Computed values

Crystal  Space group  Case  Method  Remark  Result  experiment
orthorhombic Co1 P1 Ru1 S1  Pmn2₁  -  r2SCAN, with independent particles  -  193 nm k value of the film 2.17; optical constant n of the film at a wavelength of 193 nm 2.03  -
B3 MgTe  -  -  HSE06  -  calculated direct gap Eg^dir 3.28 eV  band gap = 3.67 eV (2 K)
hexagonal La4 O13 Si3 Yb1  P6₃  temperature: 300  Boltzmann equation in r2SCAN  -  orientationally averaged κ_lat at 300 K from r2SCAN 1.46 W m⁻¹ K⁻¹; worst-direction phonon thermal conductivity kph at 300 K (Boltzmann transport, r2SCAN) 1.31 W m⁻¹ K⁻¹; κL,max/κL,min at 300 K (r2SCAN, BTE) 1.35; mean phonon Γ/ω (r2SCAN, 300 K) 3.2 %; off-diagonal fraction κOD/κL at 300 K (BTE, r2SCAN) 31.14 %  -
monoclinic Zr₄S₅ (zirconium sulfide)  C2/m  -  r2SCAN  -  V/N 19.6 A^3/atom  -
monoclinic Cu₂NiO₂ (copper nickel oxide)  C2/c  -  Boltzmann equation in r2SCAN+U  without scattering by spins  lattice thermal conductivity anisotropy κ_max/κ_min at 300 K (r2SCAN+U) 2.7; r2SCAN+U phonon thermal conductivity at 300 K in the direction of poorest heat conduction 3.23 W m⁻¹ K⁻¹; r2SCAN+U BTE lattice thermal conductivity κ_lat at 300 K, averaged over x, y and z 5.50 W m⁻¹ K⁻¹  -
triclinic Cs₄BiSb₃ (cesium bismuth antimonide)  P1̄  (101̄) face  r2SCAN  perhaps lowered by a distortion  surface energy per unit area 0.16 J/m2  -
CaZnBi2  I4/mmm  -  the Boltzmann equation for a metal (on r2SCAN's electron-phonon coupling, with PBEsol's spin-orbit correction)  -  electron λ_mfp (300 K, r2SCAN, any SOC correction applied) 5.0 nm; phonon-limited electrical resistivity at 300 K (r2SCAN, including any spin-orbit correction) 139.02 μΩ-cm; line resistivity at 8 nm linewidth and 300 K (square cross-section, r2SCAN with any spin-orbit coupling correction) 152.4 μΩ-cm; electron transport relaxation time τtr at 300 K (Drude model, r2SCAN, incl. any SOC correction) 7.2 fs; ratio of the largest to the smallest principal resistivity 8.82; electron-phonon resistivity at 300 K along the direction of highest conductivity 97.93 μΩ-cm  -
orthorhombic BaCd₂Sb₂ (barium cadmium antimonide)  Pnma  -  r2SCAN  -  calculated energy band gap 0.48 eV  -
monoclinic Bi₄Ni₂O₉ (bismuth nickel oxide)  P2₁/c  -  r2SCAN+U  -  net spin moment 0.00 μB per atom  -
rhombohedral Ba₃NiO₄ (barium nickel oxide)  R3̄  -  HSE06  with a line 74% as strong at 584 cm⁻¹  ω of the strongest Raman mode in HSE06 109 cm-1  -
trigonal Ge1 Se24 Sn11  P3̄m1  -  r2SCAN  -  density 5.61 g cm⁻³; decomposition energy (negative if stable) 24 meV atom⁻¹; cohesive energy 3.18 eV per atom  -
monoclinic Pd1 S3 Si1 (201) surface  C2/m  -  r2SCAN+rVV10  -  surface energy per unit area 0.19 J/m2  -